According to r²SCAN+rVV10, zirconium on the niobium site (Zr_Nb) in NbSiAs (P4/nmm) (1 out of 8) has a density of states N(E) averaged over approximately EF ± 0.4 eV of 0.232 states/eV per atom.
At the r²SCAN+SOC level, a neutral vacant tungsten site (Va_W) (next to 6 Ge and 4 Si) in ordered WGe0.75Si1.25 (Amm2) (calculated in a cell of 24 atoms) shows a density of states N(E) averaged over approximately EF ± 0.4 eV of 0.206 states/eV per atom.
According to GGA-PBE, Ti2HfCN2 (P3m1) has a density of states N(E) averaged over approximately EF ± 0.4 eV of 0.359 states/eV per atom.
At the PET-OMat-S (machine-learned potential) level, the (11-20) surface of Hf3Zr (P-6m2) (6.4 Å film) shows a specific surface energy of 1.80 J/m².
At the HSE level, HfC (hafnium carbide) (P6_3mc) shows a calculated electronic band gap of 0.00 eV.
According to GGA-PBE, antimony on the tantalum site (Sb_Ta) in TaIrO4 (tantalum iridium oxide) (Pmn2_1) (doped with 25% antimony) has a density of states N(E) averaged over approximately EF ± 0.4 eV of 0.273 states/eV per atom.
According to WC, WCrN2 (tungsten chromium nitride) (P3m1) (remark: doubtful: it includes the strain energy of another functional's geometry) has a formation energy from the elements of -0.50 eV/atom.
At the rev-vdW-DF2 level, a neutral tungsten interstitial (W_i) in ordered WSe0.5Te1.5 (P3m1) (calculated in a cell of 24 atoms) shows a maximum displacement of a host atom from its unrelaxed position of 1.360 angstrom.
According to PBE+D3(BJ), a LiSi2N3(110) slab (Cmc2_1) (4.6 Å thick) has an electron affinity (EA) of 1.95 eV.
At the PET-OMat-S (machine-learned potential) level, WSiC2 (P63mc) shows a shear modulus (VRH average) of 82.66 GPa, an aggregate Young's modulus Y (VRH) of 220.2 GPa, an elastic modulus C11 of 325.9 GPa, an elastic modulus C12 of 189.1 GPa, an elastic modulus C13 of 119.0 GPa and an elastic modulus C33 of 464.7 GPa.
According to DFT-LDA, the (001) facet of PdCu3As2 (palladium copper arsenide) (P-4m2) (17.7 Å thick) has a calculated electronic band gap of 0.00 eV.
At the PW91 level, GeHf2O6 (C2) (remark: doubtful) shows an orientationally averaged effective hole mass (harmonic average) of 4.118 m_0.
According to r²SCAN+D3(BJ)-ATM, TiTaO4 (P21/c) has a net magnetization of 0.17 μB/atom.
According to GGA-PBEsol, Pb substituting for In in InAlS3 (R3c) (1 in 6) has a lattice parameter a of 6.331 angstrom, a unit-cell parameter c of 16.83 angstrom, a ⟨d⟩ from the doped site to its 6 NNs of 2.765 angstrom and a volume change per atom of 1.156 %.
At the DFT-LDA level, a 2D sheet of Ga8TeSe3S4 (remark: doubtful: it includes the strain energy of another functional's geometry) shows an alloy formation energy referenced to the corresponding Ga2SeS and Ga2TeS sheets of 3.021 meV atom⁻¹.
At the optB88-vdW level, iron on the molybdenum site (Fe_Mo) in molybdenite (molybdenum disulfide) (P6_3/mmc) (1 out of 8) shows a cell spin magnetic moment of 2.002 μ_B and a maximum site-projected spin moment of 1.678 μ_B.
At the GGA-PBE level, Ge substituting for Sb in LaCuSbO (P4/nmm) (12.5% Ge) (remark: doubtful: the average over energy may be far from the value at the Fermi level itself, and can even change the other way) shows a density of states N(E) averaged over approximately EF ± 0.4 eV of 0.381 states/eV per atom.
At the r²SCAN+D3(BJ)-ATM level, Sn2GeS3Se3 (P31m) shows a formation energy from the elements of -0.40 eV/atom.
At the rev-vdW-DF2 level, a neutral vacant sulfur site (Va_S) (next to 1 Mo and 2 W) in ordered W0.5Mo0.5S2 (Pmma) (supercell size: 24 atoms, reference: pure elements) shows an E_form of 3.37 eV.
At the SevenNet-l3i5 (machine-learned potential) level, TiNiGe (titanium nickel germanide) (Pnma) shows a formation energy from the elements of -0.72 eV/atom.
According to GGA-PBE, an alpha-tantalum hemicarbide(10-10) slab (P-3m1) (5.4 Å thick) has a specific surface energy of 3.51 J/m².
At the PW91 level, ZrO2 (zirconia) (Pca2_1) shows a calculated electronic band gap of 3.81 eV. Experiment gives ZrO2 (phase not stated) a band gap of 5.8 eV (gate oxide).
According to GGA-PBEsol, fluorine on the oxygen site (F_O) (site 2 of 4) in ordered Ge0.75Si0.25O2 (P2/m) (doped with 12.5% fluorine) has a calculated maximum gap around the Fermi energy of 0.604 eV and a calculated gap between the highest occupied and lowest unoccupied levels of 0.000 eV.
At the GGA-PBEsol level, CsCl-type LuAu shows an atomic volume of 21.1 Å³ per atom. As measured, it has a volume of 21.35 Å³/atom (diffraction).
According to PBE+D3, ε-indium monoselenide has a formation energy from the elements of -0.54 eV/atom. Experiment gives InSe (phase not stated) a formation enthalpy of -0.607 eV/atom (298 K).
According to GGA-PBEsol, indium on the silver site (In_Ag) in intermetallic AuAg2 (P-3m1) (doped with 12.5% indium) has a density of states N(E) averaged over approximately EF ± 0.4 eV of 0.264 states/eV per atom.
At the rSCAN level, TiMoSi2 (titanium molybdenum silicide) (Pmn2_1) shows a density of states N(E) averaged over approximately EF ± 0.4 eV of 0.533 states/eV per atom.
At the HSE level, the (110) facet of GaSb (gallium antimonide) (8.6 Å thick) shows an electron affinity (EA) of 3.73 eV. As measured, it has an electron affinity of 4.06 eV (single crystal, (110) face, photoelectric threshold minus gap).
According to optB88-vdW, zinc-blende gallium nitride (F-43m) has an atomic volume of 11.9 Å³ per atom. Measurements on GaN (P63mc) find a volume of 11.52 Å³/atom (diffraction).
According to HSE06+D3(BJ), the (110) facet of InAs (indium arsenide) (13.1 Å thick) has a valence band maximum below the vacuum level of 5.24 eV. When the (110) surface of InAs (F-43m) is measured, the ionisation energy is 5.31 eV (single crystal, (110) face, 2.5e+15 carriers per cm³, 300 K, photoelectric emission).
At the GFN1-xTB (tight binding) level, a neutral interstitial hydrogen atom (H_i) in TiMoS4 (titanium molybdenum sulfide) (P-6m2) (calculated in a cell of 24 atoms) shows a density of states N(E) averaged over approximately EF ± 0.4 eV of 0.260 states/eV per atom.
According to SevenNet-0 (machine-learned potential), Ti2N2O (Cmc2_1) has an atomic volume of 16.5 Å³ per atom.